Formula  Symmetry  System  Theory  Remark  Calculated E<sub>g</sub> [eV]  measured
ZrNi4Zn  F-43m  -0.8% uniaxial strain along [001]  LDA  -  0.00  -
ruthenium monoarsenide (RuAs)  Pnma  -3% uniaxial strain along [001]  LDA  -  0.00  -
NbTi2Si2Ge  P2/m  +3% biaxial strain in the (001) plane  PBEsol  -  0.00  -
ordered InAs<sub>0.25</sub>Sb<sub>0.75</sub>  R3m  on the lattice of Ga4AsSb3  LDA  -  0.00  -
Mo6 S8 Sb1  R-3  -  PBE  -  0.00  -
ordered Ge<sub>0.25</sub>Si<sub>0.75</sub>O<sub>2</sub>  Immm  -  PBE0@PBE  -  6.66  -
Al1 Ga3 In2 N6  P3m1  -  PBEsol  -  0.46  -
HgZn3S4  P3m1  -  GW (G0W0@PBEsol)  -  1.40  -
Al1 As1 Bi1 In1  Pmm2  +1.2% shear strain between [010] and [001]  RPBE  -  0.00  -
Cd1 Ga1 In1 O4  Imma  -1.5% biaxial strain in the (100) plane  LDA  -  0.91  -
In2 N3 Y1  C2/c  -1.5% biaxial strain in the (001) plane  r2SCAN  -  1.48  -
AsPN2Cl4  Cm  +4.5% uniaxial strain along [010]  HSE06@PBE  -  4.34  -
VW3MoC4N  Cm  -  LDA  -  0.00  -
S1 Se1 Sn1  P6<sub>3</sub>mc  -  MS2  -  0.00  S1 Se1 Sn1 (alloy, P-3m1): band gap 1.59 eV (nanostructure, diffuse reflectance)
cubic CsPbBr3  Pm-3m  -  GW (G0W0@PBE)  -  2.73  -
6H-carborundum  -  -  HSE06@PBE  -  2.97  band gap 2.86 eV (α (mainly 6H), 298 K)
Pb2SbBr  P3m1  +1.5% biaxial strain in the (0001) plane  PBE  -  0.37  -
ordered Sn<sub>0.5</sub>Ge<sub>0.25</sub>Si<sub>0.25</sub>O<sub>2</sub>  Cmmm  +1.5% uniaxial strain along [010]  PBEsol  -  1.31  -
S2 Se1 Zn3  P3m1  +1.2% biaxial strain in the (11-20) plane  GW (G0W0@PBEsol)  -  2.13  -
PbSnCl4  -  sheet, +4% uniaxial strain along a shortest lattice vector, other dimensions held  PBEsol  -  2.19  -
cubic strontium magnesium tungstate  -  +1.2% biaxial strain in the (001) plane  HSE06@PBE  -  4.59  unstrained Sr2MgWO6 (I4/m): optical gap 3.6 eV (onset of absorption, approximate)
ordered ReSSe<sub>0.25</sub>Te<sub>0.75</sub>  Pm  -  optB88-vdW  -  0.00  -
Ag1 Au2 Cu1 Sn2  Cmcm  +2.4% biaxial strain in the (001) plane, other dimensions held  PBEsol  -  0.00  -
ordered Sc<sub>0.5</sub>In<sub>0.5</sub>N  R-3m  +1.6% uniaxial strain along [0001], other dimensions held  PBEsol  -  1.71  -
AlB2-type yttrium diboride  P6/mmm  -1% uniaxial strain along [11-20]  LDA  -  0.00  unstrained YB2 (P6/mmm): band gap 0 eV (metallic, no gap)
BaBrI  F-43m  at 4 GPa  GW (G0W0@PBEsol)  -  5.75  BaBrI (Pnma) at ambient pressure: band gap 5.58 eV (measured exciton peak)
antiperovskite Cu<sub>3</sub>PdN  -  -  PBEsol  -  0.00  -
matlockite (PbFCl)  P4/nmm  -3% biaxial strain in the (100) plane, other dimensions held  HSE06@PBE  -  4.37  unstrained PbFCl (P4/nmm): band gap 5.2 eV (single crystal, reflection spectroscopy)
As2 Ta1 W1  Pmm2  -2.4% biaxial strain in the (100) plane  PBEsol  -  0.00  -
B1 C2 Ta1  R3m  -  revPBE  doubtful: the gap is so narrow that the bands may be crossed or inverted  0.10  -
Mo1 Si4 V2 Zr1  Pmm2  -  TPSS  -  0.00  -
ordered Na<sub>1.5</sub>Li<sub>0.5</sub>ZnS<sub>2</sub>  Imm2  +1.6% uniaxial strain along [100]  r2SCAN  -  2.13  -